NbPtTe4 in P2/m / PBE (remark: doubtful: it includes the strain energy of another functional's geometry) / ΔH_f: -0.21 eV/atom
PbCl2-type SrF2 / PBE / m_h* (harmonic average over directions): 2.272 m₀
TiAl3C3 in P63/mmc, -2% biaxial strain in the (0001) plane / MACE-MPA-0 (machine-learned potential) / E(ε) − E(0): 14.15 meV atom⁻¹ / ⟨σ_∥⟩ (tension positive): -10.65 GPa
Ga5AlAs6 in P3m1 / HSE06@PBE / theoretical direct band gap: 1.387 eV
ordered CrP0.5As0.5 in No. 187 / PBE / wavenumber of the lowest-lying optical phonon at the Brillouin zone centre (negative if imaginary): 197.6 1/cm
Ni2CoB3 in No. 12, at 3 GPa / WC / density of states N(E) averaged over approximately E_F ± 0.4 eV: 0.367 states/eV per atom
face-centered cubic Ti / r2SCAN / K_0: 114 GPa [lab value: Ti (P63/mmc): bulk modulus 108 GPa (polycrystal, annealed, commercial purity)]
wurtzite GaAs, -1% biaxial strain in the (10-10) plane / PBE / V/N: 23.6 Å3/atom [lab value: unstrained GaAs (F-43m): volume 22.59 Å³/atom (diffraction)]
Bi2ZrCa in No. 166 / BLYP / density of states N(E) averaged over approximately E_F ± 0.2 eV: 0.272 states/eV per atom / average Fermi velocity: 4.651 10⁵ m/s
GaBAsSb in No. 160 / PET-OMat-S (machine-learned potential) (remark: without LO-TO splitting) / maximum zone-center phonon frequency (no LO-TO splitting): 667 1/cm
ordered Sc0.8In0.2N in No. 12, -1% biaxial strain in the (001) plane / r2SCAN / average electron effective mass: 0.40 m₀
NiFe3B4 in No. 8, -0.5% uniaxial strain along [100] / PBE / a-axis lattice constant: 5.737 Å / unit-cell parameter b: 5.985 Å / c-axis length: 3.966 Å / volumetric mass density: 7.045 g/cc / ⟨d_NN⟩: 1.965 Å / shortest center-to-vertex distance in the Ni coordination polyhedron: 2.117 Å
TiCoGe in P-62m, +0.8% biaxial strain in the (0001) plane / PBEsol / magnetization M: 0.09 Bohr magnetons per atom
MoSeTe, nanosheet, +1.5% uniaxial strain in its plane, at right angles to a shortest lattice vector, other dimensions held / rSCAN (remark: doubtful) / m_h* (harmonic average over directions): 0.729 m₀
rock salt MgO, +2% uniaxial strain along [111] / r2SCAN / average electron effective mass: 0.35 m₀
TiSi3O8 in No. 166, R-3m order with 38% unlike pairs / PBE / E − E(R3m order, 50% unlike pairs): 2.329 meV atom⁻¹